Calculated properties

tetragonal Pb8Te (space group I4/mmm, No. 139) by r²SCAN -> mean atomic volume 31.2 Å^3/atom
cubic Mg6O8Si (space group Fm-3m, No. 225) by r²SCAN+rVV10 -> shear modulus of elasticity 123 GPa, Young's modulus E 295 GPa
CoO2 (space group I4/m) by r²SCAN -> formation energy -1.09 eV/atom
MgCoGa (space group Imma), double counting: fixed, bands: pbesol, kelvin: 600 by PBEsol+DMFT at 600 K with a fixed double counting, paramagnetic -> energy gap from paramagnetic DMFT 0.0 eV, m*/m_DFT from DMFT 1.90, Sommerfeld coefficient γ per formula unit from DMFT 15.5 mJ/(mol K²), maximum persistent local moment μ_loc (one Cartesian component, paramagnetic DMFT) 0.48 Bohr magnetons, maximum DMFT instantaneous local moment √⟨m_z²⟩ 1.42 Bohr magnetons
monoclinic Te3ThTl2 (space group C2/m, No. 12) by HSE -> calculated direct band gap 2.18 eV
tetragonal MgMo2O4 (space group I-4m2, No. 119) by r²SCAN -> mean atomic volume 10.7 Å^3/atom
CuCr2O4 (space group I41/amd) by HSE -> net spin moment 1.00 Bohr magnetons per atom; vs experiment: saturation moment per atom 0.071 μB (tetragonally distorted normal spinel)
cubic FeNi3S4 (space group P-43m, No. 215) by r²SCAN -> maximum local magnetic moment 2.26 Bohr magnetons, net magnetization 0.01 T, magnitude of the spin polarization at the Fermi level 69 %, min(E_non-FM) − E_FM 16 meV per magnetic atom
orthorhombic Pb3Ti5 (space group Cmcm, No. 63) by r²SCAN -> net spin moment 0.00 Bohr magnetons per atom
K2NiF4-type Ba2O4Sn by r²SCAN+rVV10 -> mean atomic volume 16.2 Å^3/atom; vs experiment: volume 16.17 Å³/atom (diffraction)
monoclinic Rh2Sn5 (space group C2/c, No. 15) by r²SCAN -> net spin moment 0.00 Bohr magnetons per atom
trigonal Bi4PbTe7 (space group P-3m1, No. 164) by r²SCAN+rVV10 -> compression modulus 31 GPa
PdZrF6 (space group Fm-3m) by HSE -> calculated band gap E_g 4.53 eV
monoclinic CuMg9O10 (space group C2/m, No. 12) by r²SCAN+U -> maximum local magnetic moment 0.72 Bohr magnetons, net magnetization 0.00 T, min(E_non-FM) − E_FM -1 meV per magnetic atom
high-temperature clinoenstatite (MgSiO3) (space group C2/c) by r²SCAN -> mean atomic volume 10.8 Å^3/atom; vs experiment: MgSiO3 (Pbca): volume 10.42 Å³/atom (diffraction)
lepidocrocite (FeHO2) (space group Cmc2_1, No. 36) by the RPA on the spins' coupling (on r²SCAN+U's orbitals) -> RPA energy gain of ferromagnetic over antiparallel alignment -94 meV per magnetic atom
monoclinic AgAs2LaZn (space group P2/m, No. 10) by r²SCAN -> mean atomic volume 22.7 Å^3/atom
monoclinic Ba10Cu15Gd2O35Y3 (space group P2/m, No. 10) by r²SCAN -> density ρ 6.67 g/cc, energy relative to competing phases 9 meV per atom, E_coh 5.10 eV/atom, total DOS at the Fermi energy 0.16 per eV per atom
rhombohedral Fe7Nb6 (space group R-3m, No. 166) by GGA-PBEsol (remark: the magnetic order is undecided) -> maximum local magnetic moment 1.24 Bohr magnetons, net magnetization 0.00 T, magnitude of the spin polarization at the Fermi level 0.00 %, min(E_non-FM) − E_FM -3 meV per magnetic atom
orthorhombic AlFeSi2 (space group Cmce, No. 64) by r²SCAN -> shear modulus of elasticity 54 GPa, Young's modulus E 146 GPa
rhombohedral MnO3Sn (space group R3c, No. 161) by r²SCAN+U -> shear modulus of elasticity 81 GPa, Young's modulus E 212 GPa
rhombohedral GeI3(2-1-19) slab (space group R-3, No. 148) by r²SCAN+rVV10 -> surface energy 0.13 J/m2
tetragonal MnS4Zn3 (space group I-42m, No. 121) by r²SCAN -> density ρ 3.91 g/cc, energy relative to competing phases 16 meV per atom, E_coh 3.43 eV/atom
orthorhombic Cr2Ge5Ti4 (space group Ibam, No. 72) by PBEsol+DMFT at 600 K with a fixed double counting, paramagnetic -> energy gap from paramagnetic DMFT 0.0 eV, m*/m_DFT from DMFT 1.43, Sommerfeld coefficient γ per formula unit from DMFT 29.3 mJ/(mol K²), equal-time local moment from DMFT 2.174 Bohr magnetons, long-lived local magnetic moment (DMFT) 0.74 Bohr magnetons
MgFeGe2O6 (space group C2/c) by r²SCAN+U -> calculated direct band gap 1.30 eV
monoclinic As2CaNi (space group P2_1/m, No. 11) by r²SCAN -> density ρ 5.33 g/cc, energy relative to competing phases 28 meV per atom, total DOS at the Fermi energy 0.52 per eV per atom
orthorhombic MgSiN2 (space group Pna21) by the RPA on a reaction (on r²SCAN's orbitals) -> energy released by reactive uptake of O2 in the random-phase approximation 7.31 eV per molecule
orthorhombic Al2Fe3Si4 (space group Cmcm, No. 63) by r²SCAN -> net spin moment 0.00 Bohr magnetons per atom
Ba2CoH6 (space group Fm-3m) by r²SCAN -> compression modulus 44 GPa
hexagonal KSbZn (space group P6_3/mmc, No. 194) by AFQMC on the volume (with the RPA's size correction) -> B_0 (AFQMC) 23 GPa, AFQMC atomic volume 30.65 Å^3/atom, AFQMC volume correction -1.7 %; vs experiment: volume 31.24 Å³/atom (diffraction)
monoclinic C2HfZr2(11-1) slab (space group C2/c, No. 15) by r²SCAN -> surface energy 2.13 J/m2
orthorhombic Ga5Rh6 (space group Immm, No. 71) by r²SCAN -> calculated band gap E_g 0.00 eV